compound & space group & functional & remark & result & experiment \\
\hline
Y$_2$ScInC & P4/mmm & DFT (r2SCAN) & - & interband ε2 (0.5 eV) 22; interband ε2 (0.75 eV) 17; interband ε2 (1 eV) 15; interband ε2 (1.25 eV) 14; interband ε2 (1.5 eV) 14; interband ε2 (2 eV) 20 & - \\
RhGeSe$_4$ & C2/m & r2SCAN+rVV10 & metallic, and in good metals electrons carry most of the heat & bulk over shear modulus 2.34; longitudinal sound speed 3.77 km/s; transverse sound speed 1.97 km/s; mean sound speed 2.20 km/s; Debye temperature 239 K; minimum lattice thermal conductivity 0.57 W/(m K) & - \\
pyrochlore Lu$_2$Mn$_2$O$_7$ & - & r2SCAN+U & - & net moment 0.5 μB/atom & saturation moment per atom 0.4727 μB (powder, 5 K, magnetization versus field) \\
Rb$_2$Pu$_3$O$_8$(SeO$_3$)$_2$ & P-1 & r2SCAN+U & - & nearest neighbours (Se–O) 1.69 Å; nearest neighbours (Pu–O) 1.76 Å; nearest neighbours (Rb–O) 2.88 Å & - \\
caesium iodate (CsIO$_3$) & Pmn2$_1$ & DFT (r2SCAN) & - & distance to the next valence band 0.51 eV & - \\
NbS$_2$ICl & P-1 & r2SCAN+rVV10 shifted to the HSE06 gap & - & refractive index at 589 nm (at 11° from c) 2.53; refractive index at 589 nm (at 39° from a) 2.70; refractive index at 589 nm (at 9° from b) 2.85 & - \\
Sc$_2$ZrP$_3$ & Pnma & DFT (r2SCAN) & - & field gradient Vzz (Zr) -0.68 ×10²¹ V/m²; field gradient's asymmetry (Zr) 0.90; quadrupole coupling size (Zr) 2.90 MHz; highest NQR line (Zr) 0.779 MHz & - \\
Sc$_2$FeCo$_5$B$_2$ & P4/mbm & DFT (r2SCAN) & - & mean Bader charge (Sc) 1.53 e; mean Bader charge (Fe) 0.17 e; mean Bader charge (Co) -0.41 e; mean Bader charge (B) -0.61 e & - \\
Y2Mn4Zn3C3 & C2/c & DFT (r2SCAN) & - & resistivity times mean free path along worst axis 60.8 ×10⁻¹⁶ Ω m² & - \\
SrNi$_4$Si$_2$ & I4/mcm & DFT (r2SCAN) & - & mean Bader basin volume (Sr) 16.5 Å³; mean Bader basin volume (Ni) 12.7 Å³; mean Bader basin volume (Si) 15.3 Å³ & - \\
BaCaIrGa & R3m & r2SCAN+rVV10 & - & interband ε2 (3 eV) 5.2; interband ε2 (5 eV) 3.1 & - \\
aluminium orthophosphate (AlPO$_4$) & P2$_1$ & hybrid DFT (HSE06) & - & calculated least direct gap 7.44 eV; calculated band gap with spin-orbit coupling 7.43 eV & AlPO4 (phase not stated): optical gap 8.1 eV \\